First-principles data

Task: estimate the LDA result for LiNbO3-type FeO3Ti (+2.25% (0001) biaxial strain, out-of-plane dimension fixed).
Answer: maximum local spin moment 3.771 μB
Measurements on unstrained FeO3Ti (ilmenite, R-3) find an ordered moment of 4 μB (for Fe).

Q: What does WC give for FeO6Sb2Sc [R3m, No. 160]?
A: The net magnetic moment μ is 0.50 μ_B/atom.

Task: estimate the PET-OMAD-S (machine-learned potential) result for Mg2S6TiZr [R3, No. 146] ([11-20] axis strained uniaxially by -1%).
Answer: volume 19.6 A^3/atom

Task: estimate the optB86b-vdW result for a 2D sheet of MoS6TiW (uniaxially strained in-plane by +0.5%, normal to a shortest lattice vector).
Answer: valence band maximum below the vacuum level 6.26 eV

Task: estimate the PBE+D3(BJ) result for rock-salt CdS [Fm-3m, No. 225] (NaCl-type starting structure).
Answer: volume 19.9 A^3/atom
When CdS (F-43m) is measured, the volume is 24.81 Å³/atom (diffraction).

Q: What does PBEsol give for GeMgN2 [R3m, No. 160] ((0001) plane strained biaxially by -0.8%)?
A: The E_strained − E_unstrained is 1.722 meV/atom and the average in-plane normal stress (+ tensile, − compressive) is -2.746 GPa.

Task: estimate the PBE+SOC result for C4Si2TaZr5 [P-3m1, No. 164] (lattice fixed to that of TaTi5C4Si2).
Answer: average DOS within approximately ±0.4 eV of the Fermi level 0.256 states/eV per atom

Task: estimate the PBEsol result for antiperovskite InNSc3 ((001) plane strained biaxially by -1%).
Answer: volume 17.0 A^3/atom
Experiment gives unstrained InNSc3 (Pm-3m) a volume of 17.60 Å³/atom (diffraction).

Task: estimate the PET-OMat-S (machine-learned potential) result for Pt3Al [Pm-3m] (+0.8% biaxial strain in the (001) plane).
Answer: E_strained − E_unstrained 1.380 meV/atom and average in-plane normal stress (+ tensile, − compressive) 1.778 GPa

Task: estimate the TPSS result for hexagonal close-packed Ir (P = 20 GPa).
Answer: average DOS within approximately ±0.2 eV of the Fermi level 1.086 states/eV per atom

Task: estimate the PBE result for Ba2BiNbO6 [Pmm2] (remark: doubtful: it includes the strain energy of another functional's geometry).
Answer: formation energy per atom -2.52 eV/atom

Task: estimate the PET-OMat-S (machine-learned potential) result for half-Heusler BiLuPt.
Answer: G_VRH 43.70 GPa, modulus of elasticity (Hill average) 113.7 GPa, elastic constant C11 145.4 GPa, elastic constant C12 69.66 GPa, elastic constant C44 48.09 GPa and Poisson's ratio (Voigt–Reuss–Hill average) 0.300